Simulation summary

Ca2Ni4As3P [P-4m2]; r2SCAN; maximum ρλ over the transport axes: 21.2 ×10⁻¹⁶ Ω m²
TiS3 [Cmcm]; GW (G0W0@r2SCAN); calculated lowest direct bandgap: 1.04 eV; Z_VBM: 0.73; quasiparticle weight at the conduction band minimum: 0.71; vs experimental value: TiS3 (P21/m): band gap 1.0 eV
hexagonal GaAgHf [No. 187]; r2SCAN; electron occupation of the 4p subshell per gallium atom: 2.6; centroid of the occupied Ga 4p PDOS (E_F = 0): -2.98 eV
rhombohedral InCa₂LiCl₆ [No. 146]; HSE06; calculated bandgap energy: 4.28 eV
tetragonal In₂ZnCu₅ [No. 123]; r2SCAN; G-modulus: 25.0 GPa; E: 70.3 GPa; transverse contraction ratio: 0.40; ρ: 8.99 g cm⁻³; bulk modulus under hydrostatic loading: 122 GPa; universal elastic anisotropy (A_U): 17
Ca4LaMg5 [P4/mmm]; r2SCAN; average Bader charge of Ca: 1.20 e; average Bader charge of La: 0.66 e; average Bader charge of Mg: -1.09 e
Rb2OsBr5Cl [I4mm]; r2SCAN+rVV10; Cl quadrupolar coupling magnitude: 31.5 MHz; highest Cl NQR frequency: 15.8 MHz
monoclinic Bi₂Pd₃As₂ [No. 14]; r2SCAN; Drude plasma frequency: 3.52 eV; √⟨v_F²⟩: 4.53 ×10⁵ m/s; product of resistivity and mean free path: 19.4 ×10⁻¹⁶ Ω m²; minimum unscreened plasma frequency: 3.39 eV; maximum plasma energy ħω_p: 3.61 eV; figure of merit ρλ along the optimal transport axis: 18.5 ×10⁻¹⁶ Ω m²
tetragonal BeAg₃F₅ [No. 140]; r2SCAN; band gap pressure coefficient: -4.3 meV/GPa; calculated band gap volume deformation potential: 0.31 eV; calculated logarithmic volume derivative of the minimum direct bandgap: 0.31 eV; bulk modulus under hydrostatic loading: 71.7 GPa
tetragonal ZnHf₄Ge [No. 124]; r2SCAN; interband ε_2 at 3 eV: 13; interband ε_2 at 5 eV: 7.9
ThPSe [P4/nmm]; r2SCAN; ⟨ε_2^inter⟩ (800–2500 nm): 2.4
monoclinic CoAgF₄ [No. 14]; r2SCAN+U shifted to the HSE06 gap; calculated E_onset − E_g: 0.00 eV; direct absorption onset at α = 10 μm⁻¹: 1.94 eV; ideal PCE at 0.5 μm absorber thickness (direct transitions only): 24.1 %